| Formula | Symmetry | Case | Method | Mean atomic volume [Å^3/atom] | experimental value |
|---|---|---|---|---|---|
| Ti6GaBSb | P-6 | at 8 GPa | GGA-PBE | 15.2 | - |
| Zn3SSe2 | P3m1 | - | GGA-PBE | 22.4 | - |
| MoW3 | Ama2 | - | r²SCAN | 16.1 | - |
| HfPtS2Se2 | P2/m | - | rev-vdW-DF2 | 22.0 | - |
| LiLuO2 (lithium lutetium oxide) | I4_1/amd | - | MS2 | 11.7 | - |
| wurtzite ZnSe | P6_3mc | -0.75% biaxial strain in the (0001) plane | MS2 | 22.4 | unstrained ZnSe (P63mc): volume 22.39 Å³/atom (diffraction) |
| intermetallic La2Fe15Co2 | R-3m | - | GGA-PBE | 14.1 | - |
| In3AlP2As2 | Cm | +3% biaxial strain in the (100) plane | DFT-LDA | 25.9 | - |
| InBP2 | P-4m2 | - | PET-MAD-S 1.6 (machine-learned potential) | 17.8 | - |
| ordered MoSi0.5Ge1.5 | Pm | +2% biaxial strain in the (001) plane | GGA-PBEsol | 15.6 | - |
| IrAg2CuAl2 | P-4m2 | at 12 GPa | GGA-PBEsol | 16.1 | - |
| ordered Mg0.5Zn0.5Sc2O4 | F-43m | - | GGA-PBE | 12.2 | - |
| Sn2HgSeTe2 | P-3m1 | - | PET-OMAD-S (machine-learned potential) | 27.9 | - |
| SnWO5 (tin tungsten oxide) | Pmc2_1 | +2% biaxial strain in the (100) plane | GGA-PBE | 17.3 | - |
| ordered GeZr0.5Ti0.5O3 | Fm-3m | - | GGA-PBE | 12.8 | - |
| MgCd2S3 (magnesium cadmium sulfide) | P6_3mc | +2% biaxial strain in the (10-10) plane | r²SCAN | 24.9 | - |
| Pb2BiNbO6 (lead bismuth niobium oxide) | Pmm2 | - | DFT-LDA | 16.1 | - |
| B2 YZn | Pm-3m | - | GGA-PBE | 22.9 | volume 22.56 Å³/atom (diffraction) |
| HfTaSi4 (hafnium tantalum silicide) | F222 | - | GGA-PBE | 15.4 | - |
| GeSi3O8 | Immm | -1.5% biaxial strain in the (010) plane | r²SCAN | 8.0 | - |
| NaBiTeSe | P3m1 | P3m1 order with 33% unlike pairs | MACE-MPA-0 (machine-learned potential) | 39.1 | - |
| InGaNAs | R3m | -1% uniaxial strain along [0001] | GGA-PBE | 19.6 | - |
| Sc2PI | Fmmm | at 3 GPa | SevenNet-l3i5 (machine-learned potential) | 21.7 | - |
| VTi3O8 (vanadium titanium oxide) | C222 | - | SevenNet-0 (machine-learned potential) | 11.7 | - |
| PtNiSi2 (platinum nickel silicide) | Pmn2_1 | -1% biaxial strain in the (001) plane | GGA-PBE | 13.7 | - |
| NiMg | Pm-3m | - | PET-MAD-S 1.6 (machine-learned potential) | 13.6 | - |
| HfZrO4 | Pmmn | -0.5% uniaxial strain along [100] | DFT-LDA | 10.7 | - |
| CdMn2O3 (cadmium manganese oxide) | C2/m | spins ferromagnetic | GGA-PBEsol | 11.5 | - |
| PbTi2SiO6 | P4mm | - | r²SCAN | 13.5 | - |
| GeSiO4 | Cmmm | -2.4% uniaxial strain along [100] | SevenNet-l3i5 (machine-learned potential) | 8.6 | - |
| Ni3B2MnO8 | Pmc21 | - | PBE+U | 9.6 | - |
| CoNiSi2 (cobalt nickel silicide) | Pmm2 | - | PET-OMat-S (machine-learned potential) | 11.4 | - |